Calculated properties

| formula | symmetry | method | volume per atom [A^3/atom] | expt. |
|---|---|---|---|---|
| CaLaIrCo | Amm2 | PET-OMat-S (machine-learned potential) | 24.1 | - |
| ZrSO | Pnma, #62 | r²SCAN+D3(BJ) | 16.3 | ZrSO (P213): volume 15.40 Å³/atom (diffraction) |